Volume, by material and method

CsIO3 (R3m): experiment: 20.37 Å³/atom (296 K, diffraction) | calculated: HSE06 hybrid DFT 21.33 Å³/atom; r2SCAN meta-GGA 20.61 Å³/atom; HSE06+D3 19.69 Å³/atom
La7Pd17P12 (C2/m): experiment: 17.54 Å³/atom (diffraction) | calculated: r2SCAN meta-GGA 17.84 Å³/atom
SbICl8 (P41): experiment: 29.48 Å³/atom (diffraction) | calculated: r²SCAN+rVV10 28.57 Å³/atom
Th8Al4H11 (P-42m): experiment: 16.30 Å³/atom (diffraction) | calculated: r2SCAN meta-GGA 16.34 Å³/atom
C7H5O2Cl (P-1): experiment: 11.03 Å³/atom (150 K, diffraction); 11.12 Å³/atom (200 K, diffraction); 11.37 Å³/atom (296 K, diffraction) | calculated: r²SCAN+rVV10 10.39 Å³/atom
C22H18O2 (P-1): experiment: 9.35 Å³/atom (100 K, diffraction) | calculated: rVV10 9.001 Å³/atom
EuZn13 (Fm-3c): experiment: 16.25 Å³/atom (diffraction) | calculated: r2SCAN meta-GGA 15.6 Å³/atom
BaSF (C2/m): experiment: 22.68 Å³/atom (293 K, diffraction) | calculated: HSE06 hybrid DFT 22.94 Å³/atom; DFT (PBE) 23.33 Å³/atom; DFT (PBEsol) 21.94 Å³/atom
β-NaFeO2-type LiGaSe2: experiment: 22.98 Å³/atom (diffraction) | calculated: DFT (PBEsol) 23.13 Å³/atom; r2SCAN meta-GGA 23.45 Å³/atom; DFT (PBE) 24.13 Å³/atom
RbGdW2O8 (C2/c): experiment: 13.53 Å³/atom (293 K, diffraction) | calculated: r2SCAN meta-GGA 13.61 Å³/atom; r²SCAN+U 13.61 Å³/atom; PBE+U 14.35 Å³/atom
C28H14O6 (P21/c): experiment: 10.24 Å³/atom (diffraction) | calculated: r²SCAN+D3(BJ) 9.687 Å³/atom; SevenNet-0+D3(BJ) (machine-learned potential) 9.67 Å³/atom; rVV10 9.727 Å³/atom
C7H5N (Pc): experiment: 10.72 Å³/atom (135 K, diffraction) | calculated: PET-MAD-S 1.6+D3(BJ) (machine-learned potential) 10.49 Å³/atom; PET-OMAD-S+D3(BJ) (machine-learned potential) 9.72 Å³/atom; r²SCAN+D3(BJ) 10.14 Å³/atom